{"compound": "NiK4Sb2S8", "space_group": "P-1", "method": "GW (G₀W₀@r²SCAN)", "computed smallest direct gap [eV]": 2.584}
{"compound": "tetragonal bismuth(III) oxyiodide", "method": "PBEsol+D3", "formation energy [eV per atom]": -1.38}
{"compound": "post-perovskite MgGeO3", "space_group": "Cmcm", "system": "-1% biaxial strain in the (010) plane", "method": "rMS-RPBEl", "computed band gap [eV]": 3.13, "measured": "unstrained MgGeO3 (Pbca): optical gap 5.68 eV (polycrystal, 295 K, diffuse reflectance)"}
{"compound": "ThMgN2", "space_group": "Pmmn", "method": "TASK", "electron effective mass [electron masses]": 0.44}
{"compound": "GaAuO2", "space_group": "R-3m", "system": "at p = 5 GPa", "method": "r2SCAN meta-GGA", "volume [Å³ per atom]": 11.7}
{"compound": "Zr2GeAsTe2", "space_group": "P-4m2", "method": "r²SCAN+D3(BJ)", "formation energy [eV per atom]": -0.97}
{"compound": "SnGe2SiSe8", "space_group": "P-4", "method": "r2SCAN meta-GGA", "lowest optical phonon at the zone centre (negative if imaginary) [cm⁻¹]": 40.67, "mean electronic relative permittivity": 6.314, "long-wavelength refractive index (mean over directions)": 2.513}
{"compound": "Zn5MgS2Se4", "space_group": "Cm", "system": "-1.5% uniaxial deformation along [001]", "method": "r2SCAN meta-GGA", "computed band gap [eV]": 2.23}
{"compound": "InSbS4", "space_group": "C2/m", "method": "PET-OMAD-S (machine-learned potential)", "bulk modulus [GPa]": 26}
{"compound": "ZrHf2N4", "space_group": "C2/m", "method": "SevenNet-l3i5 (machine-learned potential)", "transverse speed of sound in a polycrystal [km/s]": 3.334, "elastic Debye temperature [K]": 463.5}
{"compound": "Zn3S2Te", "space_group": "R3m", "method": "r2SCAN meta-GGA", "remark": "without LO-TO splitting", "highest zone-center phonon [cm⁻¹]": 331}
{"compound": "Sc3Sb2Se", "space_group": "P-3m1", "method": "HSE12s+SOC", "remark": "doubtful: the k-mesh, or the interpolation on it, may be too coarse", "density of states within about 0.2 eV of the Fermi level [states/eV per atom]": 0.295}